First-principles data

When HgZn4S4Se (Imm2, No. 44) is calculated with PBEsol+D3(BJ), the electron effective mass m* is 0.13 mₑ. When Ba2LaRuO6 (R-3, No. 148) is calculated with TASK (remark: not the ground state), the maximum site-projected spin moment is 2.190 μ_B. As measured, Ba2LaRuO6 (P-1) has an ordered moment of 1.96 μB (powder, for Ru, neutron diffraction). When MnFe2Si (Fm-3m) is calculated with PBEsol+DMFT, the maximum PM-phase persistent d-shell moment is 2.664 μ_B and the largest unscreened (instantaneous) d-shell local moment is 3.009 μ_B. When a neutral Si-on-Ge antisite (next to 1 C) in Ge3Si2C (P3m1) (54-atom cell) is calculated with r2SCAN+rVV10, the density of states N(E) averaged over approximately E_F ± 0.4 eV is 0.094 states/eV per atom. We ran r²SCAN on neutral antisite silver on the indium sublattice (Ag_{In}) (next to 7 Au and 1 In) in Au6AgIn3 (P21/m, No. 11) (40-atom cell, chemical potentials of the pure elements) and found that its E_form is 0.77 eV. When a manganese substitutional on copper (Mn_{Cu}) in delafossite YCuO2 (R-3m, No. 166) (1/7 substitution) is calculated with WC (remark: doubtful: it includes the strain energy of another functional's geometry), the substitution energy E_sub is -0.08 eV. When Mg substituting for Zn in chalcopyrite ZnSnP2 (I-42d) (1 in 8) is calculated with r²SCAN (remark: doubtful), the substitution energy E_sub is -0.45 eV. We ran HSE06 on a germanium substitutional on antimony (Ge_{Sb}) (4-fold site) in BaPdAgSb2 (Cmme, No. 67) (1/12 substitution) and found that its density of states N(E) averaged over approximately E_F ± 0.4 eV is 0.317 states/eV per atom. We ran AM05 on an antimony substitutional on selenium (Sb_{Se}) (site 2 of 2) in Zn8S3Se2Te3 (Pm, No. 6) (1/4 substitution) and found that its calculated HOMO-LUMO gap is 0.000 eV. When Ga4Al2PSb3As2 (P1, No. 1) is calculated with PET-OMat-S (machine-learned potential), the mean atomic volume is 26.3 Å³ per atom. When Sr2SiGeF2 (Cm, No. 8) is calculated with r²SCAN, the mean atomic volume is 20.5 Å³ per atom. When Hf5Ru4Co (P4/mmm, No. 123) is calculated with HISS, the density of states N(E) averaged over approximately E_F ± 0.2 eV is 0.182 states/eV per atom. When neutral antisite titanium on the palladium sublattice (Ti_{Pd}) in TiPtPd (Pnma, No. 62) (periodic cell with 24 atoms) is calculated with HISS, the density of states N(E) averaged over approximately E_F ± 0.4 eV is 0.401 states/eV per atom. We ran BEEF-vdW on a neutral Xe interstitial in CaLa3Se4 (Pm-3m) (32-atom cell, from the pure elements) (remark: doubtful: it includes the strain energy of another functional's geometry) and found that its E_form is 6.80 eV. When MnBiO4 (I41/amd, No. 141) is calculated with r2SCAN+rVV10, the calculated E_gap is 0.00 eV. When a (0001)-oriented Rh2In3 surface (P-3m1, No. 164) (t_film = 10.9 Å) is calculated with r²SCAN, the density of states N(E) averaged over approximately E_F ± 0.2 eV is 0.525 states/eV per atom. When a (11-20)-oriented InB2P2As surface (P3m1, No. 156) (t_film = 5.2 Å) is calculated with HISS (remark: doubtful: this k-mesh is coarse for a metal), the IP is 4.94 eV. When Sc2CF2 (P-3m1, No. 164) is calculated with vdW-DF3-opt1, the lowest Γ-point phonon frequency excluding acoustic modes (imaginary reported as negative) is 186.2 1/cm. We ran PBEsol on a titanium substitutional on niobium (Ti_{Nb}) in ZrNbRuC (P-6m2, No. 187) (1/8 substitution) and found that its substitution energy E_sub is -0.42 eV. When the (10-10) surface of PtCu4Ga (P-3m1) (7.2 Å film) is calculated with PBEsol, the density of states N(E) averaged over approximately E_F ± 0.2 eV is 0.393 states/eV per atom. We ran RS-DDH on a scandium substitutional on tin (Sc_{Sn}) in rhombohedral cadmium metastannate (1/8 substitution) and found that its calculated HOMO-LUMO gap is 0.000 eV, its cell spin magnetic moment is 1 μ_B and its maximum site-projected spin moment is 0.169 μ_B. When Hf2RhAu3 (P4mm, No. 99) is calculated with r²SCAN, the mean atomic volume is 17.8 Å³ per atom. When a neutral lanthanum vacancy (V_{La}) in La3ScO (Pm-3m, No. 221) (periodic cell with 35 atoms) is calculated with r2SCAN+SOC, the density of states N(E) averaged over approximately E_F ± 0.4 eV is 1.007 states/eV per atom. We ran PBEsol on a neutral Au-on-Hf antisite in HfAuZn4 (P6/mmm) (36-atom cell, from the pure elements) and found that its E_form is 1.33 eV. When the (001) surface of PdHg (P213) (7.8 Å film) is calculated with WC, the WF is 3.98 eV. When a neutral sulfur vacancy (V_{S}) (site 2 of 2) in Mn2CrGeS6 (R3, No. 146) (30-atom cell, chemical potentials of the pure elements) is calculated with PBEsol, the E_form is 2.06 eV. When an indium substitutional on cadmium (In_{Cd}) in CdSnAsSb (R3m, No. 160) (1/7 substitution) is calculated with PBEsol (remark: doubtful), the substitution energy E_sub is -0.10 eV. We ran r²SCAN on the (001) surface of MgIn4Ga4 (I4/mmm) (9.4 Å film) and found that its WF is 4.01 eV. We ran PBEsol on IrGa4Al (I4/mcm, No. 140) and found that its density of states N(E) averaged over approximately E_F ± 0.4 eV is 0.372 states/eV per atom, its Voigt–Reuss–Hill shear modulus is 33.37 GPa, its polycrystalline Young's modulus (Hill) is 90.95 GPa, its elastic stiffness coefficient c11 is 163.1 GPa, its elastic stiffness coefficient c12 is 59.88 GPa and its elastic stiffness coefficient c13 is 84.43 GPa. We ran HSE06+D3 on a sheet of Zr3SSe5 (P31m) (2 layers) and found that its calculated E_gap is 1.23 eV. When neutral antisite cobalt on the nitrogen sublattice (Co_{N}) in Y2CoNiB2N2 (P-4m2, No. 115) (periodic cell with 32 atoms) is calculated with r2SCAN+rVV10, the density of states N(E) averaged over approximately E_F ± 0.4 eV is 0.331 states/eV per atom. We ran HSE06 on RuZn4 (I4/m) and found that its density of states N(E) averaged over approximately E_F ± 0.2 eV is 0.225 states/eV per atom.